{"compound": "TaZnEuLaO6", "space_group": "Pc, monoclinic", "method": "r²SCAN", "cell volume per atom [Å³ per atom]": 12.8}
{"compound": "Hf5Sc18LaN24", "space_group": "I4/mmm, tetragonal", "method": "r²SCAN", "cell volume per atom [Å³ per atom]": 11.7}
{"compound": "C12As4N12IF31", "space_group": "P1", "method": "HSE06+D3", "cell volume per atom [Å³ per atom]": 14.3}
{"compound": "La4C", "space_group": "Pm-3m, cubic", "system": "no spin", "method": "r²SCAN", "cell volume per atom [Å³ per atom]": 30.8}
{"compound": "CoCaC2", "space_group": "Cmcm, orthorhombic", "method": "r²SCAN", "cell volume per atom [Å³ per atom]": 12.5}
{"compound": "GaTaNa10P6", "space_group": "P21, monoclinic", "method": "r²SCAN", "cell volume per atom [Å³ per atom]": 21.7}
{"compound": "RbNa2Al3Ti6N12", "space_group": "P-3m1", "method": "r2SCAN+rVV10", "cell volume per atom [Å³ per atom]": 10.3}
{"compound": "GaCr4B4", "space_group": "P-4m2, tetragonal", "method": "r²SCAN", "cell volume per atom [Å³ per atom]": 8.9}
{"compound": "Y2PbO5", "space_group": "Pnma, orthorhombic", "method": "r²SCAN", "cell volume per atom [Å³ per atom]": 14.2}
{"compound": "NiB2", "space_group": "Pmmn, orthorhombic", "method": "LDA", "cell volume per atom [Å³ per atom]": 7.6}
{"compound": "Be7Cu16KSi8Te31Br", "space_group": "Cm, monoclinic", "method": "HSEsol", "cell volume per atom [Å³ per atom]": 25.0}
{"compound": "CoNb2Si2", "space_group": "C2/m, monoclinic", "method": "r²SCAN", "cell volume per atom [Å³ per atom]": 14.2}
{"compound": "lithium aluminum oxide", "space_group": "I-42d, tetragonal", "method": "PBE0", "cell volume per atom [Å³ per atom]": 10.1, "lab value": "LiAlO2 (P41212): volume = 10.52 Å³/atom (diffraction)"}
{"compound": "Cu2Li4AsP", "space_group": "Pmn21, orthorhombic", "method": "r²SCAN", "cell volume per atom [Å³ per atom]": 17.2}
{"compound": "cadmium metatantalate", "space_group": "P42/mnm, tetragonal", "method": "r²SCAN", "cell volume per atom [Å³ per atom]": 12.4}
{"compound": "Al2Ga4Mg3Te12", "space_group": "P1, triclinic", "method": "r²SCAN", "cell volume per atom [Å³ per atom]": 34.8}
{"compound": "bismuth monoselenide", "space_group": "R-3m, rhombohedral", "method": "r2SCAN+D4", "cell volume per atom [Å³ per atom]": 29.1, "lab value": "BiSe (Fm-3m): volume = 26.87 Å³/atom (diffraction)"}
{"compound": "SnSc2Se4", "space_group": "Pnma, orthorhombic", "method": "r2SCAN+rVV10", "cell volume per atom [Å³ per atom]": 24.2}
{"compound": "HfTi2O6", "space_group": "I41/amd", "method": "r2SCAN+rVV10", "cell volume per atom [Å³ per atom]": 12.2}
{"compound": "Zn2LiBO4", "space_group": "Pc, monoclinic", "method": "r²SCAN", "cell volume per atom [Å³ per atom]": 9.4}
{"compound": "Ag16Hg7PdGe8S32", "space_group": "P1", "method": "r2SCANh", "cell volume per atom [Å³ per atom]": 22.9}
{"compound": "SnSrO2", "space_group": "Pmmn, orthorhombic", "method": "HSE06+D3", "cell volume per atom [Å³ per atom]": 19.9}
{"compound": "YCaO2", "space_group": "P4/mmm, tetragonal", "method": "r²SCAN", "cell volume per atom [Å³ per atom]": 13.8}
{"compound": "magnesium phosphide", "space_group": "P42/nmc, tetragonal", "method": "r²SCAN", "cell volume per atom [Å³ per atom]": 21.8, "lab value": "Mg3P2 (Pn-3m): volume = 20.75 Å³/atom (diffraction)"}